Formula  Space group  Case  Functional  Remark  Calculated electronic band gap [eV]  lab value
PtPd₃P  C2/m, no. 12  (110) slab, 10.6 Å thick film  r2SCAN+SOC  -  0.0  -
Y₂Al  Pnma, no. 62  -  HSE  -  0.0  -
lithium metaplumbate  -  (010) thin film, slab thickness of about 14 Å  HSE  -  2.5  -
InAu2Sb  R-3m  -  HISS  -  0.0  -
Mo₂Co₃Si₄  Imm2, no. 44  -  PBEsol+DMFT  -  0.0  -
Cd2OSe  Pnma  (100) surface, 9.0 Å film  HSE03  -  0.6  -
Cs₂NH₅  Cm, no. 8  -  HSE  -  3.9  -
LiCrGe2O6  C2/c  -  HSE  -  4.6  -
W₂SeTe₃  Pmc2₁, no. 26  -  HSE12s  -  1.2  -
Ta₂RuCoSi₂  R3̄m, no. 166  (112̄0) slab, 5.9 Å thick film  HISS+SOC  -  0.0  -
manganese hexafluorotitanate  Fm3̄m, no. 225  (001) slab, 7.9 Å thick film  HSE  -  4.3  -
CaPtSiGe₂  I4mm, no. 107  -  HSE  -  0.0  -
MoRuGe  -  (112̄0) thin film, thickness ≈ 8 Å, indices referred to the ordered cell, W substituted for the outermost Ru  HSEsol  -  0.0  -
Hf2Ru  P4/mmm  (110) surface, 6.8 Å film  GGA-PBEsol  -  0.0  -
CaCuBi  P6₃mc, no. 186  (101̄0) slab, 11.9 Å thick film  HSE  doubtful  0.3  -
CaRuP  -  (100) thin film, thickness ≈ 12 Å, indices referred to the ordered cell, Mg substituted for the outermost Ca  HSE12  -  0.0  -
Mn₅Fe₂Ni₃  Cmmm, no. 65  (110) slab, 9.3 Å thick film  HSE  -  0.0  -
AuCu₂Sn₃  R3̄, no. 148  (112̄0) slab, 3.6 Å thick film  HSEsol  -  0.0  -
YBiO₃  R3̄, no. 148  (101̄1) slab, 9.8 Å thick film  LDA  -  2.6  YBiO3 (defective fluorite-type cubic, Fm-3m): smallest direct gap 3.6 eV (film, spectroscopic ellipsometry and optical transmission)
Ge₁₁C  C2, no. 5  -  MS0  -  0.2  -
Pd₆Au₃In₂Sb  Immm, no. 71  -  r²SCAN  -  0.0  -
CoWP₂  P6₃/mmc, no. 194  -  HSE  -  0.0  -
copper(II) tantalate  P1̄, no. 2  (001) slab, 11.9 Å thick film  HSE12s  not the ground state  5.1  bulk CuTa2O6 (phase not stated): band gap 2.4 eV
Cs₂Ni₃S₄  Fmmm, no. 69  (110) slab, 5.0 Å thick film  HISS  doubtful: the cells may differ in a second way, such as a distortion that only some of them made, so their differences needn't come from the stated change  0.9  -